DFT results

1. CTe2Zn (space group R3m): rev-vdW-DF2 volume 22 Å³ per atom
2. Cd2MgSe4Zn (space group Amm2), -1.2% uniaxial strain along [100]: PET-OMAD-S+D3(BJ) (machine-learned potential) volume 25 Å³ per atom
3. PtS2Se2Ti (space group Pm): optB86b-vdW volume 20 Å³ per atom
4. CdSSeZn (space group P3m1), +2.4% biaxial strain in the (0001) plane: SevenNet-0 (machine-learned potential) volume 26 Å³ per atom
5. Mo2N5W3 (space group Cm), -0.5% biaxial strain in the (100) plane: DFT (r2SCAN) volume 10 Å³ per atom
6. N3Ta2W (space group P-62m): PET-OMAD-S (machine-learned potential) volume 11 Å³ per atom
7. rocksalt PSn: DFT-PBEsol volume 21 Å³ per atom
8. wurtzite GaP: DFT (r2SCAN) volume 20 Å³ per atom [experiment: GaP (F-43m): volume 20.24 Å³/atom (diffraction)]
9. ZrNbFe2 (space group Amm2): DFT-PBEsol volume 15 Å³ per atom
10. AlBi2O6Sc (space group R3): DFT-PBEsol volume 14 Å³ per atom
11. 27R-CSi (space group R3m), -0.8% uniaxial strain along [11-20]: DFT-PBEsol volume 10 Å³ per atom [experiment: unstrained CSi (27-layer polytype, R3m): volume 10.34 Å³/atom (diffraction)]
12. PdPt (space group Fd-3m): DFT-PBE volume 15 Å³ per atom
13. WMo2C3 (space group P-6m2), at 6 GPa: PET-OMAD-S (machine-learned potential) volume 10 Å³ per atom
14. CaCuO3Sr (space group Imm2): SevenNet-l3i5 (machine-learned potential) volume 14 Å³ per atom
15. GeO4Si (space group Cmmm), at 3 GPa: DFT-PBEsol volume 9 Å³ per atom
16. AlGaIn2Se6 (space group P-6m2): RPBE+D3 volume 25 Å³ per atom
17. CoNiSi2 (space group Pmc2_1): GFN1-xTB (tight binding) volume 13 Å³ per atom
18. Ge3Si7 (space group R3m): MACE-MPA-0 (machine-learned potential) volume 21 Å³ per atom
19. GeGa2S4 (space group R-3m), at 4 GPa: DFT (LDA) volume 17 Å³ per atom
20. cubic AlP, +0.8% biaxial strain in the (110) plane: MACE-MPA-0 (machine-learned potential) volume 21 Å³ per atom
21. GeSi (space group Pmma), -1.2% biaxial strain in the (100) plane: WC volume 21 Å³ per atom
22. K2PtH6 (space group Fm-3m): vdW-DF volume 16 Å³ per atom
23. Pt3Se8Sn (space group C2/m): PBE+D3(BJ) volume 21 Å³ per atom
24. PdCuCoSn (space group P3m1): PET-OMat-S (machine-learned potential) volume 17 Å³ per atom